DFT results

crystal  symmetry  system  observed  theory  volume [Å³/atom]
monoclinic HfTi₂Si₃  No. 5  -  -  DFT (PBEsol)  15.3
orthorhombic Ni₂AgSn  No. 40  pressure: 6 GPa  -  HSE06 hybrid DFT  14.0
hexagonal MnFe₆Ge₆  No. 191  -1% [112̄0] uniaxial strain  -  DFT (PBEsol)  12.7
bcc gold  -  -  Au (Fm-3m): volume 16.88 Å³/atom (293 K, diffraction)  DFT (PBEsol)  17.0
B2 CoGa  Pm-3m  +3.6% uniaxial strain along [001]  unstrained CoGa (Pm-3m): volume 11.98 Å³/atom (diffraction)  DFT (PBEsol)  11.5
trigonal GaAl₂N₂As  No. 156  -  -  vdW-DF2  15.1
orthorhombic Cd₃Be₂Se₄Te  No. 44  -  -  TM  23.8
orthorhombic Ag₂HgSnTe₄  No. 25  -  -  SevenNet-0 (machine-learned potential)  35.2
MgCdSn2O6  R3  -  -  MACE-MPA-0 (machine-learned potential)  12.5
tetragonal La₂IrO₅  No. 87  pressure: 10 GPa  -  DFT (PBEsol)  13.5
monoclinic Cd₃Zn₂STe₄  No. 8  pressure: 2 GPa  -  DFT (PBEsol)  28.4
rhombohedral Pb₃Zn₂Te₅  No. 166  -  -  PET-OMat-S (machine-learned potential)  30.7
monoclinic Ca₃MgTe₄O₁₆  No. 5  -  -  r2SCAN meta-GGA  12.6
orthorhombic Fr₃KBr₄  No. 65  +3% [010] uniaxial strain  -  DFT (PBEsol)  47.0
monoclinic TaAlSi  No. 11  under biaxial strain of +1.5% in the (010) plane  -  DFT (PBEsol)  15.5
orthorhombic WSb₂  No. 58  -  -  DFT (PBEsol)  22.5